DFT results

ordered Ge0.2Si0.8 [C2/m] was studied in GFN1-xTB (tight binding), where its calculated largest E_g near the Fermi energy equals 0.479 eV and its calculated energy gap between occupied and unoccupied states equals 0.479 eV. As measured, Ge0.2Si0.8 (alloy, amorphous) has an optical gap of 1.62 eV (film, hydrogenated (a-Si1-xGex:H), glow discharge).

Within PET-OMat-S (machine-learned potential), the Ga_Al^{×} defect in luzonite Al0.25Ga0.75As [P-43m] (64-atom cell, from the pure elements) is found to have a defect formation enthalpy ΔH_f of 0.29 eV.

Sc2InGaN4 [Pmm2] was studied in PET-OMat-S (machine-learned potential), where its ΔH_f equals -0.87 eV atom⁻¹.

Within revPBE, a (1 1 1) slab of Mg3Sc [Pm-3m] (5.2 Å film) is found to have a WF of 3.67 eV.

MoP2 [P63/mmc] was studied in DFT-PBE, where its a-axis length equals 3.364 Å and its unit cell dimension c equals 10.14 Å.

tetragonal SrTiO3 [I4/mcm] was studied in DFT (LDA), where its a-axis length equals 5.443 Å, its unit cell dimension c equals 7.755 Å, its density equals 5.304 g/cm3, its mean nearest-neighbour (NN) spacing equals 2.068 Å and its average distance between Sr and its 12 nearest neighbours equals 2.731 Å. Experimentally, it has a = 5.51, c = 7.798 Å (tetragonal, below 105 K). Experimentally, SrTiO3 (Pm-3m) has a density of 5.11 g/cm³ (theoretical full density).

Within r2SCAN+rVV10, the (100) surface of AuIn2 [P4/nmm] (7.1 Å film) is found to have a WF of 3.99 eV.

H5As3O10 [P-1] was studied in r2SCAN+D3(BJ), where its a-axis length equals 4.681 Å, its b-axis length equals 5.650 Å, its unit cell dimension c equals 7.123 Å, its density equals 3.623 g/cm3, its mean nearest-neighbour (NN) spacing equals 1.306 Å and its average distance between As and its 4 nearest neighbours equals 1.739 Å. Experimentally, H5As3O10 (P-1) has a = 7.27, b = 5.7, c = 4.67 Å (on the paper's own axes).

HfO2 [Pca21] was studied in TPSS (remark: doubtful: it includes the strain energy of another functional's geometry), where its ΔH_f equals -3.60 eV atom⁻¹. As measured, HfO2 (phase not stated) has a formation enthalpy of -1136 kJ/mol.

Si3As3N [P63/m] was studied in DFT-PBEsol, where its calculated smallest valence-to-conduction band gap at the same k-point equals 1.209 eV.

A sheet of VSn2S6 [C2/m] (1 layer) was studied in r2SCAN+rVV10, where its WF equals 6.34 eV.

A film, in (110) orientation, of Cs2PtBr6 (about 8 Å thick, with I for the outermost Br) was studied in hybrid DFT (HSE06), where its calculated smallest valence-to-conduction band gap at the same k-point equals 1.826 eV.

HfZrSi2SeS [Imm2] was studied in PET-OMAD-S (machine-learned potential), where its polycrystalline transverse sound velocity equals 3.320 km s⁻¹ and its elastic Debye temperature θ_D equals 425.4 K.

A (1 0 0) slab of Zn3SSe2 [Cmc21] (11.7 Å film) was studied in DFT (LDA), where its electron affinity (EA) equals 4.10 eV.

Within PBE+rVV10L, the Vac_Si^{×} defect in zinc-blende Si0.5Sn0.5 (32-atom cell) is found to have a calculated energy gap between occupied and unoccupied states of 0.000 eV.

A (0 0 1) slab of RuO2 [P42/mnm] (7.7 Å film) was studied in DFT-PBEsol, where its γ_surf equals 2.03 J/m2.

The Pt_Li defect (3-fold site) in Li2HfWO6 [R3] (1 in 8) was studied in DFT-PBE, where its a-axis length equals 5.269 Å, its unit cell dimension c equals 13.91 Å, its mean distance between the dopant and its 3 nearest neighbours equals 2.176 Å and its ΔV/V (per-atom volumes) equals 2.178 %.

Within PET-OMat-S (machine-learned potential), the Vac_Ge^{×} defect in GeSi2 [I-4m2] (30-atom cell, Si-rich) is found to have a defect formation enthalpy ΔH_f of 3.50 eV.

Within PET-OMat-S (machine-learned potential), a neutral S vacancy (site 3 of 4) in Mo3ReS8 [Pmm2] (24-atom cell, from the pure elements) (remark: doubtful: it includes the strain energy of another functional's geometry) is found to have a defect formation enthalpy ΔH_f of 2.60 eV.

ZnAl2Se4 [Fd-3m] was studied in DFT-PBE, where its ΔH_f equals -0.84 eV atom⁻¹.

Within DFT-PBEsol, a (1 1 0) slab of Si (13.6 Å film, hydrogen-capped) is found to have an ionization energy of 4.63 eV.

Within PET-OMat-S+D3(BJ) (machine-learned potential), a 2D slab of Sb2Se3 [Pnma] (1 layer) is found to have a cleaving energy of 0.53 J/m2.

Within SevenNet-0+D3(BJ) (machine-learned potential), Y3In3AlGaN8 [Cm] is found to have a volume per atom of 12.5 Å³ per atom.

The (110) surface of TiS2 [I-42d] (5.7 Å film) was studied in hybrid DFT (HSE06) (remark: doubtful: the cells may differ in a second way, such as a distortion that only some of them made, so their differences needn't come from the stated change), where its calculated energy band gap equals 1.78 eV. Measurements on bulk TiS2 (CdI2 type, P-3m1) find a band gap of 0.3 eV (single crystal).